Co3Ni in R-3m, +1.5% biaxial strain in the (0001) plane / AM05 / magnetic moment 1.38 μ_B/atom
NbV2Se4Te2 in P3m1, spins alternating (11-20) planes / MS-B86bl / magnetic moment 0.00 μ_B/atom
CrSn in P212121 / PBEsol / magnetic moment 0.00 μ_B/atom
MoF3 in Pm-3m / SCAN / magnetic moment 0.75 μ_B/atom
Fe5Co2Pt in R3m, +1.5% biaxial strain in the (0001) plane / r2SCAN / magnetic moment 2.35 μ_B/atom
RuRhCo6 in Pmm2, -1% biaxial strain in the (001) plane / PBEsol / magnetic moment 1.08 μ_B/atom
double perovskite Sr2NiReO6 / LDA / magnetic moment 0.17 μ_B/atom
Ni7Ge in P-6m2, +3.6% biaxial strain in the (0001) plane / r2SCAN / magnetic moment 0.52 μ_B/atom
MoCo5 in Cmmm / PBEsol / magnetic moment 0.66 μ_B/atom
Sr2RuZrO6 in P4/mmm / PBEsol / magnetic moment 0.18 μ_B/atom
CsMnBr3 in P63/mmc, -1% biaxial strain in the (0001) plane / PBEsol+U (remark: not the ground state) / magnetic moment 1.00 μ_B/atom
MoAu5 in P-62m / HISS / magnetic moment 0.24 μ_B/atom
LuCoGaO4 in Cm / vdW-DF-cx / magnetic moment 0.00 μ_B/atom
FeGaIn in Pmmm, on the lattice of FeGaAl / rMS-RPBEl / magnetic moment 0.30 μ_B/atom
MoFe3 in Pm-3m / r2SCAN (remark: doubtful) / magnetic moment 0.99 μ_B/atom
LaIrSbO6 in P312 / vdW-DF-C09 / magnetic moment 0.10 μ_B/atom
D019 WCo3, -2.4% biaxial strain in the (0001) plane / r2SCAN / magnetic moment 0.45 μ_B/atom
Rh7Co in Fm-3m / optB86b-vdW (remark: not the ground state) / magnetic moment 0.39 μ_B/atom
Co3Al2 in P4/mmm / LDA / magnetic moment 0.37 μ_B/atom
Mn2IrCo2PdAl2 in Imma / SCAN+rVV10 / magnetic moment 1.18 μ_B/atom
Ba2MnP2O8 in C2/m, +1.6% biaxial strain in the (001) plane / PBEsol+SOC / magnetic moment 0.38 μ_B/atom
Mn3FeB3C in Pm / r2SCAN / magnetic moment 1.05 μ_B/atom
Zr2MnPt9 in P4/mmm / AM05 / magnetic moment 0.37 μ_B/atom
Co5Ir in P4/mmm, -1.5% biaxial strain in the (001) plane, other dimensions held / PBEsol / magnetic moment 1.23 μ_B/atom
Fe2Pt7 in P-31m / PBEsol / magnetic moment 0.92 μ_B/atom
GdBi2O4Cl in P4/mmm, -1% biaxial strain in the (001) plane / PBEsol / magnetic moment 0.88 μ_B/atom
MgV3Fe8 in R3m / PBEsol (remark: doubtful) / magnetic moment 0.63 μ_B/atom
FeNi2Ga in Fm-3m, spins parallel / r2SCAN / magnetic moment 0.95 μ_B/atom; vs experiment: FeNi2Ga (orthorhombic martensite): saturation moment per atom 0.792 μB (5 K)
MnPd2Sn in Fm-3m / PBEsol / magnetic moment 1.03 μ_B/atom; vs experiment: saturation moment per atom 1.058 μB (saturation magnetisation)
PbMnMgF6 in P312 / HSE06 / magnetic moment 0.56 μ_B/atom
VPt3 in P63/mmc / r2SCAN (remark: doubtful: two programs disagree under PBEsol) / magnetic moment 0.28 μ_B/atom; vs experiment: VPt3 (Cu3Au type, Pm-3m): saturation moment per atom 0.0253 μB (atomically ordered)
BaCo2Si in Pmmn / PBEsol / magnetic moment 0.41 μ_B/atom